DFT results

Al2AsP (space group P-4m2, tetragonal) / rSCAN / volume: 21.6 Å³/atom
Sn2Si3CGe4 (space group Cm, monoclinic) / GFN1-xTB (tight binding) / volume: 21.3 Å³/atom
Ge2Bi2Te5 (space group Cm) / PET-OMat-S (machine-learned potential) / volume: 34.2 Å³/atom
ScAlO3 (space group R3c) / DFT-PBEsol / volume: 9.7 Å³/atom [experimental value: ScAlO3 (Pnma): volume = 9.30 Å³/atom (293 K, diffraction)]
Cs2Zn2Cl3Br3 (space group P-6m2) / DFT-PBE / volume: 31.8 Å³/atom
pyrite-type palladium diselenide / DFT-PBEsol / volume: 19.4 Å³/atom [experimental value: PdSe2 (Pbca): volume = 21.20 Å³/atom (diffraction)]
Ti4CS (space group F222, orthorhombic) / DFT (LDA) / volume: 14.6 Å³/atom
Mg2SnSiO6 (space group Cc) / DFT-PBEsol / volume: 11.1 Å³/atom
RhFeSc (space group Imma, orthorhombic) / PET-OMat-S (machine-learned potential) / volume: 15.5 Å³/atom
NbNiO4 (space group P2/c, monoclinic) / MACE-MPA-0 (machine-learned potential) / volume: 11.1 Å³/atom
CsPbBr3 (cesium lead bromide) (space group I4/mcm, tetragonal) / DFT-PBEsol / volume: 39.2 Å³/atom [experimental value: CsPbBr3 (Pnma): volume = 39.66 Å³/atom (293 K, diffraction)]
FePtPd (space group P1) / DFT-PBE / volume: 14.6 Å³/atom
ZrTi3Li4 (space group I4mm) / DFT-PBEsol / volume: 18.8 Å³/atom
Nb2CrCN2 (space group Imm2, orthorhombic) / SevenNet-0 (machine-learned potential) / volume: 10.5 Å³/atom
β-mercury sulfide (space group F-43m, cubic) / DFT (r2SCAN) / volume: 26.2 Å³/atom [experimental value: volume = 25.05 Å³/atom (diffraction)]
stishovite (silica) / PET-MAD-S 1.6 (machine-learned potential) / volume: 7.8 Å³/atom [experimental value: volume = 7.75 Å³/atom (diffraction)]